First-principles data

compound  space group  method  volume [Å³/atom]  lab value
AgIn3Se5  #20  r²SCAN+rVV10  28.2  -
ordered LiGa0.8Al2.2O2N2  #26  HSEsol  10.2  -
Bi2CuO4  P4/ncc  hybrid DFT (HSE06)  15.3  volume 14.96 Å³/atom (75 K, diffraction)
NiHfW3O12  #148  r²SCANh  18.4  -
SnGeClF3  Aem2  r²SCAN+rVV10  18.9  -
MgPtO2(OH)2  #84  DFT (r2SCAN)  10.4  -
CoGeTeO6  #113  r²SCAN+U  10.5  -
La4NiRu2Si  Pm  r²SCAN+rVV10  23.6  -
Mg3WO6  R-3  r²SCANh  10.8  -
InAl2F9  #150  DFT (r2SCAN)  12.2  -
Al3VO6  #148  r²SCAN+U  8.9  -
BOI  Pnma  rev-vdW-DF2  23.3  -
calcium carbide-II  #15  PBE0  16.1  CaC2 (P-1): volume 16.32 Å³/atom (diffraction)
Co2(SeO3)(TeO3)  R3  r²SCAN+U+rVV10  13.8  -
Mg3(PO4)2 (magnesium phosphate)  #64  DFT (r2SCAN)  9.8  Mg3(PO4)2 (P21/c): volume 10.99 Å³/atom (diffraction)
SiSeS  P21/c  vdW-DF3-opt2  24.5  -
Sc3NiPd2  #123  DFT (r2SCAN)  17.1  -
Re7CN2  #164  DFT (r2SCAN)  11.8  -
Na2SrGeSb2(PO4)6  #15  DFT-PBEsol  12.9  -
NbSeS  #150  rev-vdW-DF2  21.3  -
La4Mg3W3O18  #2  hybrid DFT (HSE06)  13.0  -
Ca3HfSi2O9  #14  DFT (r2SCAN)  13.0  volume 12.97 Å³/atom (diffraction)
K2TcO3F3  #156  r²SCAN+rVV10  14.2  -
ordered TiSiSe0.5S0.5  #99  DFT (r2SCAN)  15.7  -